tetragonal PrAu2Al2 (#129), +0.75% equibiaxial strain in (110); PBEsol; mean in-plane stress, positive in tension: 0.677 GPa
trigonal ordered Mg0.25Hg0.25Zn0.5S (#156), +1.2% equibiaxial strain in (0001); PBE; lattice constant a: 4.030 Å; lattice constant c: 13.00 Å; density: 4.394 g/cm³; mean distance to the nearest neighbour: 2.413 Å; shortest distance from Hg to its first shell of neighbours: 2.551 Å; longest distance from Hg to its first shell of neighbours: 2.574 Å
rhombohedral Ca3GdRh20Sb6 (#160); PBE+U; largest spin moment on one atom: 6.890 μB
beta-cobalt monoaluminide; r²SCAN+rVV10; density of states within about 0.2 eV of the Fermi level: 0.355 states/eV per atom; mean Fermi velocity: 3.299 10⁵ m/s
monoclinic InB7N8 (#8); PBE+D3(BJ); energy of formation: -0.9 eV per atom
orthorhombic ordered Hf0.25Zr0.25Ti0.5GeSi (#21); PBEsol; volume: 16 Å³ per atom
paraelectric LiNbO3 (R-3c), -3% biaxial strain in the (0001) plane; PBEsol; lattice constant a: 5.024 Å; lattice constant c: 13.98 Å; density: 4.822 g/cm³; mean distance to the nearest neighbour: 1.890 Å; shortest distance from Li to its first shell of neighbours: 1.871 Å; longest distance from Li to its first shell of neighbours: 1.871 Å [measured: unstrained LiNbO3 (R-3c): a = 5.138, c = 13.499 Å (diffraction); unstrained LiNbO3 (R3c): density 4.6 g/cm³]
tetragonal TaO2H (#123), constrained to the TaO2F lattice; revPBE (remark: doubtful); mean electron mass: 0.56 electron masses
orthorhombic ordered Ba0.5Sr0.5Hf0.5Ti0.5O3 (#47); PBE; mean electron mass: 0.67 electron masses
MgZnO2 (R-3m), +2.4% biaxial strain in the (0001) plane; MACE-MPA-0 (machine-learned potential); energy relative to the unstrained cell: 11.34 meV/atom; mean in-plane stress, positive in tension: 7.348 GPa
Sr3Ti2SnO9 (P4/mmm); SevenNet-l3i5 (machine-learned potential); volume: 13 Å³ per atom
rhombohedral PdAu (#166), (10-10) in-plane biaxial strain of +2.25%, no out-of-plane cell relaxation; r2SCAN; density of states within about 0.2 eV of the Fermi level: 0.585 states/eV per atom; mean Fermi velocity: 5.452 10⁵ m/s
orthorhombic Ba3B2As4 (#19), under 8 GPa pressure; revPBE+D3(BJ); calculated smallest direct gap: 0.437 eV
Li2WO4 (Fd-3m), -1.2% biaxial strain in the (001) plane; PBEsol; volume: 11 Å³ per atom [measured: unstrained Li2WO4 (C2/c): volume 10.36 Å³/atom (diffraction)]
rhombohedral FePSe3 (#148), (0001) in-plane biaxial strain of -3.6%, no out-of-plane cell relaxation; vdW-DF-cx (remark: doubtful); calculated band gap: 0.0 eV [measured: unstrained FePSe3 (rhombohedral, R-3): optical gap 1.3 eV]
tetragonal Pb2HfNbO6 (#123), +2.25% equibiaxial strain in (100); PBEsol (remark: doubtful); density of states within about 0.2 eV of the Fermi level: 0.349 states/eV per atom
tetragonal Zr2N (#136), uniaxially strained by +1.2% along [001]; r2SCAN; volume: 16 Å³ per atom
monoclinic TiSi2O6 (#5); PBEsol; calculated smallest direct gap: 4.321 eV
Pb2ZrNbO6 (P4/mmm); TPSS; volume: 14 Å³ per atom
tetragonal PbTi2SnO6 (#123); PBE; volume: 12 Å³ per atom
orthorhombic BaAl2HfO6 (#44), constrained to the SrAl2HfO6 lattice; RPBE; calculated smallest direct gap: 3.911 eV
rhombohedral magnesium metagermanate (#155), (11-20) in-plane biaxial strain of +1.6%, no out-of-plane cell relaxation; r2SCAN; energy relative to the unstrained cell: 6.419 meV/atom; mean in-plane stress, positive in tension: 7.018 GPa
tetragonal Mn2Co2N (#123); r2SCAN; density of states within about 0.2 eV of the Fermi level: 0.624 states/eV per atom; spin polarisation near the Fermi level: -10.16 %; largest spin moment on one atom: 3.114 μB
trigonal In2AlP2As (#156), under 3 GPa pressure; PBEsol; volume: 24 Å³ per atom